DFT results

BLYP predicts that Al2CNZr4 [P312] (remark: doubtful: it includes the strain energy of another functional's geometry) has an energy difference ΔE with respect to the P-3m1 ordered configuration of -15.77 meV atom⁻¹.
In the lab, AlSb (F-43m) shows a shear modulus of 31.9 GPa. In the lab, AlSb (zincblende, F-43m) shows a Young's modulus of 79.4 GPa (isotropic polycrystal average). DFT-LDA gives wurtzite aluminum antimonide a Voigt–Reuss–Hill shear modulus of 31.45 GPa, a modulus of elasticity (Hill average) of 79.59 GPa, an elastic stiffness c11 of 103.0 GPa, an elastic stiffness c12 of 37.71 GPa and an elastic stiffness c13 of 26.98 GPa.
r²SCAN gives silver bismuth disulfide [P3m1] a calculated lowest direct band-gap energy E_dir of 1.859 eV.
EAM (force field) gives FeNi2Pt3 [P2/m] a volume per atom of 13 Å³ per atom.
GGA-PBEsol predicts that BrClK2 [C2/m] ([100], [010] shear strain component = +6.75%) (remark: without LO-TO splitting) has a highest-frequency Γ mode without LO–TO splitting of 166 1/cm.
GGA-PBEsol gives GeNi4Si3 [R3] a volume per atom of 12 Å³ per atom.
Experiment gives IrSi (Pnma) at ambient pressure a volume of 13.99 Å³/atom (diffraction). r²SCAN predicts that IrSi [F-43m] (at 12 GPa) has a volume per atom of 18 Å³ per atom.
GGA-PBE gives BiLaO6Ru2 [R3] a formation enthalpy of -1.5 eV/atom.
rev-vdW-DF2 predicts that Br8Ge3Sn [P-6m2] has a directional harmonic mean hole mass ⟨1/m_h*⟩⁻¹ of 1.709 m₀.
SCAN gives AgGeN4Sc2 [P-6m2] (remark: doubtful) a mean density of states in a window of roughly ±0.2 eV centred on E_F of 0.176 states/eV per atom.
Measurements on Mg0.5Zn0.5O (alloy) find a band gap of 4.5 eV (film). mBJ gives MgO2Zn [Cm] (+3% equibiaxial strain in (001)) a calculated electronic band gap of 3.6 eV.
HSE gives Al3P2As [P3m1] a calculated lowest direct band-gap energy E_dir of 3.143 eV.
PET-OMat-S (machine-learned potential) gives As2Nb3P2Ta [Cm] (-2.4% uniaxial strain parallel to [010]) a lowest Γ-point phonon frequency excluding acoustic modes (imaginary reported as negative) of 119.5 1/cm.
GGA-PBEsol predicts that As2GaIn4P3 [R3m] has a calculated electronic band gap of 0.0 eV.
Experimentally, Mg2SiO4 (Pnma) at ambient pressure has a volume of 10.37 Å³/atom (295 K, diffraction). PET-OMat-S+D3(BJ) (machine-learned potential) gives forsterite (magnesium orthosilicate) [Pnma] (P = 7.5 GPa) a volume per atom of 10 Å³ per atom.
BLYP gives Heusler Ag2LiSn a formation enthalpy of -0.2 eV/atom.